| crystal | space group | case | functional | remark | atomic volume [Å3/atom] | measured |
|---|---|---|---|---|---|---|
| Li₄Ag₂BiSb | P-4m2 | 1/1 SL | DFT-r2SCAN | - | 19 | - |
| TiNbSiGe | Pmm2 | - | PET-OMat-S (machine-learned potential) | doubtful: it relaxed to a cell whose proportions differ from the given one's by over 8% | 16 | - |
| CsKAl₂F₈ | P-4m2 | 2/2 SL | DFT-PBEsol | - | 17 | - |
| La2Pt4AlGeSi2 | P4mm | 1 + 1 superlattice | MACE-MPA-0 (machine-learned potential) | - | 19 | - |
| In₂Al₂AsP₂Sb | Pm | - | DFT-PBEsol | - | 26 | - |
| Cd₂TeSe | P4/nmm | 4/4 SL | CHGNet 0.3.0 (machine-learned potential) | doubtful: it relaxed to a cell whose proportions differ from the given one's by over 8% | 29 | - |
| In₄Sb₃P | P-43m | - | PET-OMAD-S (machine-learned potential) | - | 32 | - |
| HfTiPd₂Cd₂Zn₂ | Pmm2 | 1/1 SL | PET-MAD-S 1.6 (machine-learned potential) | doubtful | 17 | - |
| cubic SrTiO3 | Pm-3m | - | DFT-PBEsol | - | 12 | volume 11.85 Å³/atom (diffraction) |
| W₆ReMo | P-4m2 | 1/1 SL | DFT-PBE | - | 16 | - |
| Hf2WMoSi4 | Pmm2 | - | DFT-PBEsol | - | 16 | - |
| CsKSn2I6 | P4/mmm | 1 + 1 superlattice | BLYP | - | 54 | - |
| Cu₂ScGaO₄ | P-3m1 | 1/1 SL | DFT-PBEsol | - | 12 | - |
| Pb2Cd2Se2TeS | Pm | 1 + 1 superlattice | DFT (LDA) | - | 25 | - |
| MgZnO₂ | Pmc2₁ | - | SevenNet-l3i5 (machine-learned potential) | - | 12 | - |
| ZnCdHg₂S₄ | Pm | 1/1 SL | DFT-PBEsol | - | 24 | - |
| HgZnSeS | P3m1 | - | DFT-PBEsol | - | 24 | - |
| K₂PtSe₂ | Immm | - | DFT (LDA) | - | 25 | - |
| Pb | Fm-3m | - | LAK | - | 35 | volume 30.32 Å³/atom (diffraction) |
| Ga₂AlInP₄ | P222₁ | 2/2 SL | DFT-PBE | - | 22 | - |
| IrPd | P4/mmm | 1 + 1 superlattice | DFT-r2SCAN | - | 15 | - |
| SnGeSeS | Pm | 4/4 SL | rev-vdW-DF2 | - | 24 | - |
| alpha-ThSi2-type lanthanum digermanide | - | - | DFT-PBE | - | 24 | - |
| NbMoSe₂S₂ | P-6m2 | 2/2 SL | GFN1-xTB (tight binding) | - | 18 | - |
| Mg4SSeTe2 | P4mm | - | MACE-MPA-0 (machine-learned potential) | - | 24 | - |
| NiPtAg2Cu4 | P4/mmm | 2 + 2 superlattice | EAM (force field) | - | 14 | - |
| HfZrTiSnO8 | C222 | 2 + 2 superlattice | SevenNet-l3i5+D3(BJ) (machine-learned potential) | - | 14 | - |
| rock-salt zirconium nitride | Fm-3m | - | MACE-MPA-0 (machine-learned potential) | - | 12 | volume 11.99 Å³/atom (diffraction) |
| Ti₂Cr₂CN₃ | Cmm2 | 2/2 SL | MACE-MPA-0 (machine-learned potential) | - | 9 | - |
| Ag₂Cu₂NiPdSn₂ | Pm | 2/2 SL | PET-OMat-S (machine-learned potential) | - | 16 | - |
| CoPtNi₂ | P2/m | - | DFT-PBEsol | - | 12 | - |
| Pb2HfZrO6 | P4mm | 1 + 1 superlattice | DFT-PBEsol | - | 14 | - |